Task: estimate the r2SCAN result for lead hafnate (No. 221) (using the PbTiO$_3$ cell parameters).
Answer: electron effective mass 0.26 electron masses

Q: What does PBE give for Zr$_2$SrBaO$_6$ (No. 160) (remark: doubtful)?
A: The hole mass (harmonic mean over directions) is 1.303 m_e.

Task: estimate the r2SCAN result for a sheet of HfTiS2Se2 (+1% uniaxial strain along a shortest lattice vector).
Answer: ionization energy 5.90 eV

Task: estimate the r2SCAN result for NiMnInAl (No. 123) (+2% (001) biaxial strain).
Answer: magnetic moment 0.81 μB per atom

Q: What does PBEsol give for SnPbO$_2$S (No. 107)?
A: The density of states within about 0.2 eV of the Fermi level is 0.345 states/eV per atom.

Task: estimate the HSE06 result for a two-dimensional crystal of GeSb$_2$Se$_2$Te$_2$ (remark: doubtful).
Answer: ionization energy 6.02 eV

Task: estimate the LDA result for Ge$_5$Si (No. 44) ((001) in-plane biaxial strain of +1.5%, no out-of-plane cell relaxation).
Answer: lowest optical phonon at the zone centre (negative if imaginary) 83.88 cm⁻¹

Task: estimate the GW (G₀W₀@PBE) result for hafnium titanate (No. 115).
Answer: computed smallest direct gap 3.925 eV

Q: What does PBE+D3(BJ) give for Nb2SSe3 (P3m1)?
A: The formation energy is -0.92 eV per atom.

Task: estimate the r2SCAN result for fluorite-type nickel disilicide.
Answer: bulk modulus 164 GPa

Experimentally, unstrained CeSb (Fm-3m) has an ordered moment of 2.06 μB (for Ce).
Task: estimate the LDA result for rock-salt cerium antimonide (+1% (001) biaxial strain).
Answer: mean Fermi velocity 0.786 10⁵ m/s and largest spin moment on one atom 1.142 μB

Task: estimate the r2SCAN result for InPtRuSb (No. 8).
Answer: volume 19.3 Å³ per atom

Q: What does revPBE give for CuPdCoFe (No. 47)?
A: The density of states within about 0.2 eV of the Fermi level is 0.778 states/eV per atom, the mean Fermi velocity is 3.116 10⁵ m/s, the spin polarisation near the Fermi level is -63.92 % and the largest spin moment on one atom is 2.978 μB.

Task: estimate the PBEsol result for NiCoSi$_4$ (No. 166) (-1% (10$\bar{1}$0) biaxial strain).
Answer: density of states within about 0.4 eV of the Fermi level 0.197 states/eV per atom, energy relative to the unstrained cell 2.667 meV/atom and mean in-plane stress, positive in tension -3.355 GPa

Task: estimate the MACE-MPA-0 (machine-learned potential) result for Ta3Nb3Ru2C4 (P-3m1) (+2% uniaxial strain along [1-100], other dimensions held).
Answer: energy relative to the unstrained cell 6.754 meV/atom and uniaxial stress, positive in tension 8.142 GPa

Task: estimate the PBE result for TiHfSi$_4$ (No. 22).
Answer: volume 15.3 Å³ per atom

Task: estimate the PBE result for Sc2InAl2N5 (C2/m).
Answer: volume 10.6 Å³ per atom

Q: What does PBE give for RuZrSr$_2$O$_6$ (No. 12)?
A: The shortest distance from O to its first shell of neighbours is 2.000 Å and the longest distance from O to its first shell of neighbours is 2.087 Å.

Task: estimate the PBEsol result for Ge$_3$Si$_3$N$_8$ (No. 143) (+2% (11$\bar{2}$0) biaxial strain).
Answer: lattice constant c 5.939 Å, density 4.138 g/cm³, mean distance to the nearest neighbour 1.780 Å, shortest distance from Si to its first shell of neighbours 1.743 Å, longest distance from Si to its first shell of neighbours 1.781 Å and strain normal to the (11-20) plane -1.448 %

Measurements on Si (Fd-3m) find a bulk modulus of 99 GPa (experimental reference value).
Task: estimate the SCC-DFTB (tight binding) result for c-silicon.
Answer: bulk modulus 98 GPa

Q: What does SevenNet-0 (machine-learned potential) give for Zr6NiTe2 (P-62m) (+2.4% biaxial strain in the (0001) plane)?
A: The energy relative to the unstrained cell is 10.50 meV/atom and the mean in-plane stress, positive in tension is 3.218 GPa.

Task: estimate the PBEsol result for Hf$_3$BaO$_6$ (No. 123).
Answer: density of states within about 0.2 eV of the Fermi level 0.503 states/eV per atom

Q: What does PBE give for a sheet of In2SeS (+1.2% biaxial strain in its plane)?
A: The computed smallest direct gap is 1.743 eV.

Task: estimate the PBE result for InAl3 (Cmmm).
Answer: density of states within about 0.2 eV of the Fermi level 0.404 states/eV per atom and mean Fermi velocity 11.49 10⁵ m/s

Task: estimate the r2SCAN result for AlGa$_3$In$_2$Sb$_6$ (No. 25).
Answer: computed smallest direct gap 0.321 eV

Task: estimate the PBEsol result for W2MoSi6 (C222) (-2.4% biaxial strain in the (100) plane).
Answer: volume 12.8 Å³ per atom

Task: estimate the PET-OMAD-S (machine-learned potential) result for Al$_3$Ga$_3$InSb$_7$ (No. 8).
Answer: volume 29.6 Å³ per atom

Q: What does PBE give for TiSiC2 (P63mc)?
A: The electron effective mass is 0.38 electron masses.

Q: What does MACE-MPA-0 (machine-learned potential) give for Cu$_4$PtCo$_2$ (No. 160) (-3.6% (0001) biaxial strain)?
A: The volume is 11.9 Å³ per atom.

Q: What does PET-OMat-S (machine-learned potential) give for Al8N5P3 (P3m1)?
A: The bulk modulus is 123 GPa.

Task: estimate the PBE result for GeSi$_2$N$_4$ (No. 6) (+1% (001) biaxial strain).
Answer: electron effective mass 0.39 electron masses

Q: What does LDA give for MnRbTe$_2$ (No. 119) ((001) in-plane biaxial strain of +3%, no out-of-plane cell relaxation)?
A: The magnetic moment is 1.00 μB per atom.